Computed values

## CsFPb26Se26 (space group Fm-3m)
HSEsol results
theoretical E_gap: 0.8 eV

## CdZn3Te4 (space group P-43m)
HSEsol results
magnetization M: 0.0 Bohr magnetons per atom

## La2O4Sr (space group Pnma)
r²SCAN results
ρ_calc: 6.11 g/cm3
energy relative to competing phases: 43 meV/atom
atomization energy per atom: 6.44 eV atom⁻¹

## AlO6Y3 (space group Cmc21), Cu interstitial (Cu_i)
r²SCAN, against HSE06's band edges results
donor level below the CBM: 1.36 eV
acceptor ionization energy ΔEA from the valence band edge: 4.90 eV
deepest defect level measured from the nearest band edge: 1.80 eV

## As2TeSe2 (space group C2/m), (101) surface
r²SCAN+rVV10 results
E_surf: 0.2 J/m^2

## Mo3Ir3Ga (space group P63/m)
r²SCAN+rVV10 results
bulk elastic modulus: 299 GPa

## ThV53 (space group Pm-3m)
GGA-PBEsol results
volume per atom: 13 Å^3/atom

## Be8HIr16Si8 (space group Immm), treated as non-magnetic
r²SCAN results
ρ_calc: 14.62 g/cm3
atomization energy per atom: 6.19 eV atom⁻¹
DOS at EF: 0.261 per eV per atom

## antifluorite AsRh2 (331) surface
r²SCAN+rVV10 results
E_surf: 2.0 J/m^2

## kappa-Mo4O3Zr9 (10-10) surface
r²SCAN results
E_surf: 1.8 J/m^2

## Ir3Li3Os5Si8Ti3W5 (102) surface (space group Amm2)
r²SCAN results
E_surf: 2.1 J/m^2

## As6Au5Bi3ReSb3 (10-11) surface (space group P-3)
the study of adsorption in HSE06+D4 (starting from r²SCAN's structures) results
remark: on one of two sides that nearly tie
HCOO adsorption energy (HSE06+D4): -1.21 eV
E_ads(COOH) − E_ads(HCOO) (HSE06+D4): 0.44 eV

## Al3KMgN4 (space group P-1)
HSE results
formation energy: -1.1 eV atom⁻¹

## As3Ti4 (110) surface (space group I-43d)
r²SCAN results
E_surf: 1.5 J/m^2

## MoO6W (space group P-1)
r²SCAN results
theoretical E_gap: 2.1 eV

## copper metagermanate (space group C2/m)
r²SCAN+U results
maximum local magnetic moment: 0.74 μ_B
spontaneous magnetization: 0.00 T
energy by which FM order is favored over the best competing order: -14 meV per magnetic atom

## cubic aluminium antimonide (110) surface
r²SCAN+rVV10 results
depth of the conduction band minimum below the vacuum level in semilocal DFT: 3.62 eV
ionization energy (IE) calculated with a semilocal XC functional: 5.06 eV
lab value: electron affinity 3.65 eV (single crystal, (110) face, photoelectric threshold minus gap), ionisation energy 5.22 eV ((110) face)

## As12H14Mn13O38 (space group P-1)
r²SCAN+U+rVV10 results
volume per atom: 14 Å^3/atom

## Ge2P2Se6 (110) surface (space group P21/c)
r²SCAN+D4 results
E_surf: 0.2 J/m^2

## LuNb11O29 (space group P1)
HSE results
magnetization M: 0.0 Bohr magnetons per atom

## Ge2N3Ti4 (space group R-3m)
r²SCAN results
ρ_calc: 5.86 g/cm3
atomization energy per atom: 5.89 eV atom⁻¹
DOS at EF: 0.438 per eV per atom

## In4K (213) surface (space group I4/mmm)
r²SCAN results
vacuum work function: 3.4 eV

## Ta4Tc (space group I4/m)
r²SCAN results
shear elastic modulus: 85 GPa
elastic modulus (E): 227 GPa

## AlCFe2 (space group P63/mmc)
r²SCAN results
magnetization M: 0.0 Bohr magnetons per atom